As measured, unstrained PbHfO3 (Pbam) has a volume of 13.97 Å³/atom (diffraction). When orthorhombic lead hafnate (Pbam, orthorhombic) (uniaxial strain ε = +0.5% along [010]) is calculated with CHGNet 0.3.0 (machine-learned potential), the average volume per atom is 14.3 Å³ per atom.

When hexagonal Zr5Ge3 (P63/mcm, hexagonal) (uniaxial strain ε = +1% along [0001]) is calculated with DFT-PBE, the average volume per atom is 20.3 Å³ per atom.

We ran DFT-PBE on hexagonal NaAgB2 (P-6m2, hexagonal) (pressure: 6 GPa) and found that its average volume per atom is 12.6 Å³ per atom.

When rhombohedral VPO3 (R3m, rhombohedral) is calculated with DFT-PBEsol (remark: not the ground state), the average volume per atom is 12.4 Å³ per atom.

We ran EAM (force field) on tetragonal FeCo3PtNi3 (P-4m2, tetragonal) (uniaxial strain ε = +0.8% along [001]) and found that its average volume per atom is 11.4 Å³ per atom.

As measured, ZrO2 (P21/c) has a volume of 11.70 Å³/atom (diffraction). When anatase-type zirconium oxide is calculated with WC, the average volume per atom is 14.3 Å³ per atom.

When rhombohedral La2CoNi (R3m, rhombohedral) is calculated with rev-vdW-DF2, the average volume per atom is 25.4 Å³ per atom.

Experiment gives Lu2O3 (I213) a volume of 14.02 Å³/atom (diffraction). When rhombohedral Lu2O3 (lutetium(III) oxide) (R3m, rhombohedral) is calculated with r2SCAN+SOC, the average volume per atom is 14.1 Å³ per atom.

We ran DFT (LDA) on zinc-blende SiGe (F-43m) and found that its average volume per atom is 20.8 Å³ per atom.

When Mg6Zn2PN (P4/mmm) is calculated with PET-OMat-S (machine-learned potential), the average volume per atom is 19.7 Å³ per atom.

When SiGe2P4 (P21/m) is calculated with DFT (LDA), the average volume per atom is 21.9 Å³ per atom.

We ran DFT-PBE on tetragonal Ba2ZrSnO6 (P4/mmm, tetragonal) (pressure: 6 GPa) and found that its average volume per atom is 14.4 Å³ per atom.

We ran DFT (LDA) on rhombohedral Fe2CO (R-3m, rhombohedral) (↑↓↑↓ spin stacking of (11-20) planes) and found that its average volume per atom is 8.4 Å³ per atom.

We ran MACE-MPA-0 (machine-learned potential) on monoclinic IrCoSi2 (P21, monoclinic) ((001) in-plane biaxial strain of +1%) and found that its average volume per atom is 12.2 Å³ per atom.

When tetragonal CaSn3Se2S2 (P4/mmm, tetragonal) ((001) in-plane biaxial strain of +2%) is calculated with DFT (r2SCAN), the average volume per atom is 26.6 Å³ per atom.

In experiments on LiAlO2 (P41212), the volume is 10.52 Å³/atom (diffraction). We ran DFT (LDA) on alpha-lithium metaaluminate (R-3m, rhombohedral) and found that its average volume per atom is 7.9 Å³ per atom.

We ran BLYP on orthorhombic BaSrZr2O6 (Imm2, orthorhombic) and found that its average volume per atom is 15.1 Å³ per atom.

When monoclinic W3MoIr2Cu2 (Pm, monoclinic) ((010) in-plane biaxial strain of +1.5%) is calculated with SevenNet-l3i5 (machine-learned potential), the average volume per atom is 14.9 Å³ per atom.

We ran DFT-PBEsol on rhombohedral Mg2BVO6 (R3, rhombohedral) (uniaxial strain ε = -1.5% along [11-20]) and found that its average volume per atom is 9.4 Å³ per atom.

When PbAl2ZrO6 (P4/mmm) is calculated with DFT (r2SCAN), the average volume per atom is 10.2 Å³ per atom.

Experimentally, CuGaO2 (R-3m) at ambient pressure has a volume of 11.32 Å³/atom (diffraction). When orthorhombic CuGaO2 (copper gallium oxide) (Cmc21, orthorhombic) (pressure: 10 GPa) is calculated with DFT-PBEsol, the average volume per atom is 10.6 Å³ per atom.

We ran DFT-PBE on monoclinic LiScAs2O7 (C2, monoclinic) and found that its average volume per atom is 13.0 Å³ per atom.

When tetragonal RuCoSi2 (P4/mmm, tetragonal) is calculated with DFT-PBE, the average volume per atom is 11.7 Å³ per atom.

When trigonal CrMoN2 (P-3m1, trigonal) is calculated with DFT (r2SCAN) (remark: doubtful), the average volume per atom is 9.0 Å³ per atom.

We ran PET-MAD-S 1.6 (machine-learned potential) on orthorhombic zinc silicon nitride and found that its average volume per atom is 10.3 Å³ per atom.

When orthorhombic BaCaTi2O6 (Pmm2, orthorhombic) is calculated with DFT-PBEsol, the average volume per atom is 12.2 Å³ per atom.

In the lab, IrSi (Pnma) shows a volume of 13.99 Å³/atom (diffraction). We ran LAK on cubic IrSi (iridium monosilicide) (P213, cubic) and found that its average volume per atom is 13.5 Å³ per atom.

We ran PET-MAD-S 1.6 (machine-learned potential) on trigonal InGaPAs (P3m1, trigonal) and found that its average volume per atom is 24.3 Å³ per atom.

When tetragonal MnFeCo3Ni3 (P-4m2, tetragonal) is calculated with DFT-PBEsol, the average volume per atom is 10.6 Å³ per atom.

We ran DFT-PBE on In2Ga2AsBi3 (R3m) and found that its average volume per atom is 34.2 Å³ per atom.

We ran DFT-PBEsol on tetragonal HfZr2VO8 (P-4m2, tetragonal) and found that its average volume per atom is 10.5 Å³ per atom.

When Zr2InC MAX phase is calculated with DFT (LDA), the average volume per atom is 17.4 Å³ per atom.